DFT results

BaTa6O16 (No. 38), selenium replacing oxygen (site 4 of 10), 1 in every 32 substituted
functional: DD-PBE0
theoretical largest energy gap near the Fermi level: 3.200 eV
theoretical E_gap (HOMO-LUMO): 3.200 eV

Ni2Mo3O8 (P63mc), Cr substituting for Ni (4-fold site), 1 in 4
functional: HSE06
remark: doubtful
theoretical largest energy gap near the Fermi level: 1.174 eV
theoretical E_gap (HOMO-LUMO): 1.174 eV
maximum local spin moment: 3.491 μ_B
experimental value: undoped Ni2Mo3O8 (polar hexagonal A2Mo3O8 (kamiokite type), P63mc): band gap = 1.7 eV (single crystal, optical transmittance)

KCrO2 (No. 194)
functional: HSE06
remark: not the ground state
theoretical largest energy gap near the Fermi level: 4.122 eV
theoretical E_gap (HOMO-LUMO): 4.122 eV
maximum local spin moment: 2.655 μ_B

KNaPdSe2 (No. 36), iron replacing palladium, 1 in every 6 substituted
functional: PBE0
theoretical largest energy gap near the Fermi level: 2.170 eV
theoretical E_gap (HOMO-LUMO): 2.170 eV
net spin magnetisation per cell: 4 μ_B
maximum local spin moment: 3.579 μ_B